* IrTaSi (Pnma, orthorhombic), manganese substitutional on tantalum, 1 in 8: TM (remark: doubtful: it includes the strain energy of another functional's geometry) substitutional energy 1.50 eV
* CdGa2O4 (cadmium gallate) (Ama2, orthorhombic), nitrogen substitutional on oxygen (site 1 of 3), 1 in 24: DD-RSH-CAM calculated largest energy gap near the Fermi level 3.934 eV, calculated E_LUMO − E_HOMO 3.934 eV, total spin magnetic moment of the cell 1 μB, largest on-site spin moment 0.677 μB [experimental value: undoped CdGa2O4 (Fd-3m): band gap = 3.5 eV (powder, diffuse reflectance)]
* Ge2OF4 (Cc, monoclinic), neutral vacant fluorine site (site 4 of 4), 28-atom cell: HSE06 calculated largest energy gap near the Fermi level 1.619 eV, calculated E_LUMO − E_HOMO 0.687 eV
* Ni5Co4 (I4/mmm, tetragonal), (100)-oriented surface, 7.4 Å film: LDA vacuum work function 4.52 eV
* Al5AsTe4 (Immm): PBEsol speed of sound (shear waves, polycrystal) 2.433 km s⁻¹, θD from elastic constants 284.8 K
* BiSnAg (I4mm, tetragonal): BLYP (remark: doubtful: it includes the strain energy of another functional's geometry) enthalpy of formation 0.24 eV atom⁻¹
* YMn2O6 (P-31m), Cd substituting for Mn, 1 in 6: MGGAC DOS within ~0.4 eV of EF 0.426 states/eV per atom, DOS spin polarization near EF 94.23 %, total spin magnetic moment of the cell 10.01 μB, largest on-site spin moment 2.687 μB
* α-zinc orthovanadate: r2SCAN+D3(BJ)-ATM calculated largest energy gap near the Fermi level 3.058 eV, calculated E_LUMO − E_HOMO 3.058 eV [experimental value: band gap = 2.96 eV (powder, UV-vis absorption edge with integrating sphere)]
* Fe7Ta6 (R-3m, rhombohedral), (10-11)-oriented surface, 8.2 Å film: r²SCAN DOS within ~0.2 eV of EF 0.920 states/eV per atom, DOS spin polarization near EF -3.51 %, largest on-site spin moment 3.059 μB
* Ba2OsH6 (Fm-3m), neutral Ba vacancy, 36-atom cell: r²SCAN total spin magnetic moment of the cell 2 μB, largest on-site spin moment 0.495 μB
* ZrRu2PbO6 (R3, rhombohedral), neutral vacant zirconium site, 40-atom cell: HSE06 DOS within ~0.4 eV of EF 0.093 states/eV per atom, DOS spin polarization near EF -95.62 %, total spin magnetic moment of the cell 12 μB, largest on-site spin moment 1.229 μB
* Pt3Ti2ZrSi3 (P3m1, trigonal), aluminum substitutional on silicon (site 1 of 3), 1 in 12: HSE06 (remark: doubtful: it includes the strain energy of another functional's geometry) substitutional energy 0.85 eV
* Fe2YGe2 (I4/mmm, tetragonal), cobalt substitutional on iron, 1 in 10: PBEsol substitutional energy -0.45 eV
* ordered Ag2HgGeTe1.5S0.5Se2 (P1, triclinic): vdW-DF-cx (remark: doubtful: it includes the strain energy of another functional's geometry) excess enthalpy over a mechanical mixture of C2 Ag2HgGeS2Se2 and C2 Ag2HgGeTe2Se2 8.332 meV atom⁻¹
* Al4Fe5Si (P4/mmm, tetragonal), (101)-oriented surface, 8.3 Å film: PBEsol (remark: doubtful) mean nearest-neighbor separation 2.407 angstrom, distance between the top and bottom atomic planes of the slab 7.867 angstrom, min. internuclear distance 2.325 angstrom
* GaZn2Ca3 (P4/mmm, tetragonal), (110)-oriented surface, 5.1 Å film: LDA (remark: doubtful) DOS within ~0.2 eV of EF 0.657 states/eV per atom
* Sn6AuNi (C2/m, monoclinic), (110)-oriented surface, 9.9 Å film: optPBE-vdW DOS within ~0.2 eV of EF 0.509 states/eV per atom
* IrLiF6 (R-3, rhombohedral), (10-10)-oriented surface, 4.5 Å film: HSE06 calculated electronic band gap 1.61 eV
* Ga2Al2NPAs2 (C2, monoclinic): PBEsol speed of sound (shear waves, polycrystal) 3.428 km s⁻¹, θD from elastic constants 429.2 K
* Sb2Se2Te (R3m, rhombohedral), iron substitutional on antimony (next to 3 Se and 3 Te), 1 in 14: LDA (remark: doubtful: the moment doesn't fit the electron count, so bands are partly filled on this k-mesh) total spin magnetic moment of the cell 4.866 μB, largest on-site spin moment 3.271 μB
* Pd3NiTi4Hf4 (Pm, monoclinic): PBEsol DOS within ~0.4 eV of EF 1.090 states/eV per atom, excess enthalpy over a mechanical mixture of Pnma HfTiNi and Pnma HfTiPd 2.196 meV atom⁻¹
* CdPb2S3 (Imm2, orthorhombic): r²SCAN unit-cell edge length a 4.186 angstrom, length of lattice vector b 17.16 angstrom, cell parameter along the c axis 4.266 angstrom, density 6.753 g/cm3, mean nearest-neighbor separation 2.665 angstrom, min. internuclear distance 2.602 angstrom
* CaCs2Cl2I2 (I4/mmm, tetragonal): PBEsol+D3(BJ) calculated electronic band gap 4.16 eV
* Ag4LaBa3 (P4/mmm, tetragonal), neutral barium antisite on the lanthanum site, 32-atom cell: vdW-DF-cx DOS within ~0.4 eV of EF 0.831 states/eV per atom